At the PBEsol+SOC level, SrPt2ZnIn in I-4m2 (remark: doubtful: it includes the strain energy of another functional's geometry) shows an E_f of -0.60 eV per atom.

According to r²SCAN, cubic Rb4AuCl3 in Pm-3m (at the lattice parameters of K4AuCl3) has a theoretical band gap of 3.83 eV.

According to r²SCAN, orthorhombic Zr2AuB2 in Cmmm has an electrical resistivity at 300 K of 23.9 μΩ cm.

According to PET-OMAD-S (machine-learned potential), trigonal Al2AsSb in P3m1 has an average volume per atom of 25.9 A^3/atom.

According to OFR2, inverse Heusler Ti2CoGa has an average volume per atom of 13.9 A^3/atom.

According to PBEsol, rhombohedral Bi6WO12 in R-3 has a total (electronic + ionic) dielectric constant of 58.2.

At the HSE06 level, Al3B2Sb5 in Imm2 shows a theoretical lowest direct bandgap of 0.919 eV.

At the PBEsol level, scheelite-type scandium vanadate (under biaxial strain of +1.5% in the (001) plane, other dimensions fixed) shows a total (electronic + ionic) dielectric constant of 26.5.

According to PBEsol, tetragonal LaNiRuGe2 in I-4m2 has an incompressibility of 125 GPa.

According to HSE06, tetragonal MoZn2Al in P4/mmm (remark: without LO-TO splitting) has a highest Γ-point phonon frequency of 334 cm⁻¹.

According to r2SCAN+SOC, rhombohedral ScAgSeTe in R-3m (pressurized to 0.5 GPa) has an average volume per atom of 24.7 A^3/atom.

According to LDA, monoclinic ZnGaAlS2O2 in C2 ((001) in-plane biaxial strain of -2%) has an average volume per atom of 15.3 A^3/atom.

According to r²SCAN, Ga3Al4P3As4 in R3m has an E_f of -0.59 eV per atom.

Measurements on unstrained CuGaSe2 (I-42d) find a band gap of 1.68 eV (bulk). At the DD-RSH-CAM level, chalcopyrite copper gallium selenide in I-42d (ε_[100] = +0.8%, uniaxial) shows a theoretical band gap of 1.77 eV.

According to HSE06, tetragonal BaCuAlSi2 in I-4m2 (ε_[001] = +0.8%, uniaxial) has an average volume per atom of 19.9 A^3/atom.

According to vdW-DF-cx, hexagonal Cd5Ag in P-6m2 (remark: doubtful) has an electronic density of states near the Fermi level (within about 0.2 eV) of 0.229 states/eV per atom.

According to r²SCAN, trigonal Co2Si2Ge in P-3m1 has an electronic density of states near the Fermi level (within about 0.2 eV) of 0.323 states/eV per atom, a ħω_p (directional average) of 3.031 eV, a ħω_p,ab of 3.303 eV, a c-axis Drude plasma frequency of 2.396 eV, a ρ × λ (directional average) of 21.79 10⁻¹⁶ Ω m² and a basal-plane ρλ of 18.95 10⁻¹⁶ Ω m².

Experiment gives BiInS3 (Pnma) a band gap of 1.3 eV (film, 500 nm, optical absorption). At the r2SCAN+D3(BJ) level, orthorhombic BiInS3 in Cmc2_1 shows a theoretical band gap of 1.91 eV.

At the PET-MAD-S 1.6+D3(BJ) (machine-learned potential) level, monoclinic ZnPS3 in C2/m shows a lowest zone-center optical phonon frequency (negative if imaginary) of 60.71 cm⁻¹.

At the PBEsol level, rhombohedral CdMg4S2Se3 in R3m shows a total (electronic + ionic) dielectric constant of 7.6.

According to LDA, 1T-niobium diselenide (pressurized to 4 GPa) has a lowest zone-center optical phonon frequency (negative if imaginary) of 161.2 cm⁻¹.

According to PET-OMat-S (machine-learned potential), PdAu2In in P4/mmm has a lowest zone-center optical phonon frequency (negative if imaginary) of 65.28 cm⁻¹.

At the LDA level, rhombohedral Hg5Se4Te in R3m (ε_[0001] = -1.2%, uniaxial) shows a strain energy per atom of 0.634 meV/atom and a longitudinal stress in uniaxial tension (+) or compression (−) of -0.566 GPa.

According to r²SCAN, hexagonal CaCdOTe in P6_3mc has a reciprocal of the direction-averaged inverse hole effective mass of 0.325 m_0.